DFT results

With DFT-PBE, we obtain for TaNbN2 [Pmm2] ((010) biaxial strain, ε = -1%) a mean atomic volume of 10.8 Å³/atom. Calculations on zinc blende indium mononitride with PET-MAD-S 1.6 (machine-learned potential) yield a mean atomic volume of 15.6 Å³/atom. Experiment gives InN (P63mc) a volume of 15.39 Å³/atom (diffraction). Calculations on CdIn2SnO6 [P-6m2] with DFT (r2SCAN) yield a mean atomic volume of 13.9 Å³/atom. With r²SCAN+D3(BJ)-ATM, we obtain for 1T-platinum(IV) selenide (-1.2% uniaxial deformation along [1-100]) (remark: doubtful: it relaxed to a cell whose proportions differ from the given one's by over 8%) a mean atomic volume of 21.6 Å³/atom. Measurements on unstrained PtSe2 (P-3m1) find a volume of 20.18 Å³/atom (diffraction). With DFT (r2SCAN), we obtain for C15 ScNi2 a mean atomic volume of 13.4 Å³/atom. Experiment gives ScNi2 (Fd-3m) a volume of 13.84 Å³/atom (diffraction). Calculations on cuprite (red copper oxide) ((001) biaxial strain, ε = +1.5%) with DFT-PBE yield a mean atomic volume of 13.4 Å³/atom. Measurements on unstrained Cu2O (Pn-3m) find a volume of 12.97 Å³/atom (diffraction). Calculations on Sn4Pb9Si3 [P3m1] with DFT-PBEsol yield a mean atomic volume of 34.9 Å³/atom. Calculations on Ta3VSe10 [Amm2] with PET-OMat-S+D3(BJ) (machine-learned potential) yield a mean atomic volume of 31.3 Å³/atom. With DFT-PBE, we obtain for α-Sr3P2O8 [R-3m] ((0001) biaxial strain, ε = +1.6%) a mean atomic volume of 13.4 Å³/atom. Experiment gives unstrained Sr3P2O8 (R-3m) a volume of 12.76 Å³/atom (300 K, diffraction). With PET-OMAD-S (machine-learned potential), we obtain for GeSi3C4 [R3m] a mean atomic volume of 11.3 Å³/atom. With DFT-PBEsol, we obtain for Ca2MnNiO6 [P4/mmm] a mean atomic volume of 10.2 Å³/atom. Calculations on Ta3W3N4 [P4mm] (+2.25% uniaxial deformation along [001]) with PET-OMat-S (machine-learned potential) yield a mean atomic volume of 12.0 Å³/atom. With rigid-ion Morse (force field), we obtain for Ba2ZrTiO6 [P4/mmm] (at 16 GPa) a mean atomic volume of 12.8 Å³/atom. Calculations on PdSn4 [Ccce] with DFT-PBE yield a mean atomic volume of 24.9 Å³/atom. As measured, PdSn4 (Ccce) has a volume of 23.55 Å³/atom (diffraction). Calculations on α-GeS [Pnma] with DFT (LDA) yield a mean atomic volume of 19.1 Å³/atom. Experiment gives GeS (Pnma) a volume of 20.48 Å³/atom (diffraction). With DFT-PBEsol, we obtain for CrNbN2 [P-6m2] (spin-paired calculation) a mean atomic volume of 9.3 Å³/atom. With MACE-MPA-0 (machine-learned potential), we obtain for ZrNb2MoN4 [P2/m] (+0.8% uniaxial deformation along [010]) a mean atomic volume of 11.1 Å³/atom. With MACE-MPA-0 (machine-learned potential), we obtain for skutterudite rhodium triantimonide ((001) biaxial strain, ε = +2.4%) a mean atomic volume of 26.6 Å³/atom. Experiment gives unstrained RhSb3 (Im-3) a volume of 24.59 Å³/atom (diffraction). Calculations on InGaAl2Sb4 [P-4m2] (-1% uniaxial deformation along [110]) with DFT-PBE yield a mean atomic volume of 31.5 Å³/atom. With revPBE, we obtain for Mg4SiGe [P4/mmm] a mean atomic volume of 22.2 Å³/atom. With SCAN, we obtain for Nb2W2Mo [I4/mmm] ((001) biaxial strain, ε = +4.5%) a mean atomic volume of 17.4 Å³/atom. Calculations on Ag2NiAlF7 weberite with PBE+U yield a mean atomic volume of 13.1 Å³/atom. Calculations on Co5Pd [P-3m1] (-0.8% uniaxial strain along [1-100]) with DFT-PBEsol yield a mean atomic volume of 11.2 Å³/atom. With DFT-PBEsol, we obtain for BaSnZrTiO6 [F-43m] a mean atomic volume of 13.2 Å³/atom.